Q: What does PBE+D3(BJ) give for Ta2WReS8 (space group Pmm2) (+1% biaxial strain in the (010) plane)?
A: The length of lattice vector a is 3.238 angstrom, the cell length b is 11.98 angstrom, the lattice constant c is 5.616 angstrom, the density is 7.533 g/cc, the nearest-neighbor distance averaged over all atoms is 2.418 angstrom and the shortest center-to-vertex distance in the Ta coordination polyhedron is 2.444 angstrom.

Q: What does DFT (r2SCAN) give for Pt3Pd4NiSi8 (space group Pm) (-3% uniaxial strain along [100])?
A: The N(E) within ~0.4 eV of EF is 0.247 states/eV per atom.

Q: What does DFT (PBE) give for Hf2ZrSiO8 (space group P-4m2) (on the lattice of Hf2ZrTiO8)?
A: The electron effective mass m* is 0.37 m_0.

Task: estimate the PBE0@PBE result for rhombohedral ordered Mg0.5Zn0.5O (space group No. 160) ((0001) plane strained biaxially by +2.4%).
Answer: calculated minimum direct band gap 4.094 eV
In the lab, Mg0.5Zn0.5O (alloy, P63mc) shows a band gap of 4.5 eV (film).

Task: estimate the DFT (PBE) result for monoclinic BaBiO3 (space group No. 12) (sheared by +3.38% between the [100] and [010] axes).
Answer: E(ε) − E(0) 2.247 meV atom⁻¹ and shear stress component 1.236 GPa

Task: estimate the DFT (LDA) result for Al2SeS (space group P-6m2).
Answer: elastic stiffness c13 10.36 GPa, elastic stiffness c33 36.89 GPa, elastic stiffness c44 8.08 GPa and isotropic Poisson ratio (VRH) 0.256

Q: What does DFT (r2SCAN) give for ScInO3 (space group R3c) (+1% biaxial strain in the (10-10) plane)?
A: The E(ε) − E(0) is 2.055 meV atom⁻¹ and the average in-plane stress (tensile positive) is 2.679 GPa.

Q: What does DFT (r2SCAN) give for zinc-blende HgSe (space group F-43m) (+4.5% biaxial strain in the (001) plane)?
A: The atomic volume is 30.1 Å³ per atom.
Experiment gives unstrained HgSe (F-43m) a volume of 28.15 Å³/atom (diffraction).

Q: What does TPSS give for orthorhombic CuInSn2O6 (space group No. 38) (remark: doubtful: it includes the strain energy of another functional's geometry)?
A: The formation energy per atom is -1.13 eV per atom.

Q: What does DFT (PBE) give for monoclinic Ti7NiSi8 (space group No. 8) (+1.6% (100) biaxial strain, out-of-plane dimension fixed)?
A: The N(E) within ~0.4 eV of EF is 0.556 states/eV per atom, the E(ε) − E(0) is 7.333 meV atom⁻¹ and the average in-plane stress (tensile positive) is 4.709 GPa.

Task: estimate the DFT (PBEsol) result for spinel Co2TiO4 (space group No. 227).
Answer: N(E) within ~0.4 eV of EF 0.684 states/eV per atom and largest local spin magnetic moment μ_spin 2.530 μ_B
Measurements on Co2TiO4 (alloy, Fd-3m) find an ordered moment of 2.11 μB (for Co, 1.6 K, neutron powder diffraction).

Task: estimate the PET-OMAD-S (machine-learned potential) result for trigonal ordered In0.375Al0.625N (space group No. 156) (uniaxial strain ∥ [0001]: +3%).
Answer: atomic volume 12.5 Å³ per atom

Task: estimate the DFT (r2SCAN) result for PbS2 (space group I4/mcm) (+1% biaxial strain in the (100) plane, other dimensions held).
Answer: nearest-neighbor distance averaged over all atoms 2.420 angstrom, shortest center-to-vertex distance in the S coordination polyhedron 2.075 angstrom and d_max from S to its first coordination shell 2.075 angstrom

Task: estimate the DFT (PBEsol) result for orthorhombic NbMnC (space group No. 30) (uniaxial strain ∥ [001]: +1.2%).
Answer: N(E) within ~0.4 eV of EF 0.684 states/eV per atom, spin polarization near the Fermi level 18.32 %, largest local spin magnetic moment μ_spin 1.571 μ_B, E(ε) − E(0) 1.035 meV atom⁻¹ and tension-positive uniaxial stress 2.649 GPa

Q: What does PET-OMat-S (machine-learned potential) give for Ga2TeS (space group Ima2) (-0.75% biaxial strain in the (001) plane)?
A: The atomic volume is 26.7 Å³ per atom.

Q: What does HSE06@PBE give for ilmenite CdSnO3?
A: The calculated electronic band gap is 2.68 eV.
Experiment gives it a band gap of 3.07 eV (ilmenite).

Task: estimate the DFT (PBEsol) result for trigonal Si3CGe2 (space group No. 156) ((0001) plane strained biaxially by +0.75%) (remark: doubtful).
Answer: N(E) within ~0.2 eV of EF 0.131 states/eV per atom

Q: What does PW91 give for hexagonal diamond Si (space group P63/mmc)?
A: The elastic-constant Debye temperature TD is 628.5 K.
Experimentally, Si (Fd-3m) has a Debye temperature of 630 K.

Q: What does DFT (PBE) give for cubic BaPtGe (space group No. 198)?
A: The density is 8.375 g/cc, the nearest-neighbor distance averaged over all atoms is 2.727 angstrom, the length of lattice vector a is 6.849 angstrom and the average distance from the Ge site to its 3 nearest neighbors is 2.465 angstrom.
As measured, it has a = 6.747 Å (chiral cubic, single crystal, 300 K, x-ray diffraction).

Q: What does DFT (PBEsol) give for trigonal InTiAs2 (space group No. 156)?
A: The N(E) within ~0.2 eV of EF is 0.760 states/eV per atom, the average band velocity magnitude at EF is 1.858 10⁵ m/s, the spin polarization near the Fermi level is 36.05 % and the largest local spin magnetic moment μ_spin is 0.510 μ_B.

Q: What does DFT (LDA) give for trigonal HfSeS (space group No. 164) ((0001) plane strained biaxially by +1.5%)?
A: The E(ε) − E(0) is 3.867 meV atom⁻¹ and the average in-plane stress (tensile positive) is 2.026 GPa.

Q: What does DFT (PBEsol) give for tetragonal Na3Hg (space group No. 139)?
A: The atomic volume is 27.4 Å³ per atom.

Q: What does DFT (r2SCAN) give for wurtzite GaAs (space group P63mc)?
A: The elastic-constant Debye temperature TD is 346.1 K.
Measurements on GaAs (F-43m) find a Debye temperature of 360 K (effective value at 300 K).

Task: estimate the DFT (PBEsol) result for tetragonal TiSi3O8 (space group No. 115) (uniaxial strain ∥ [001]: +2%).
Answer: E(ε) − E(0) 1.508 meV atom⁻¹ and tension-positive uniaxial stress 1.368 GPa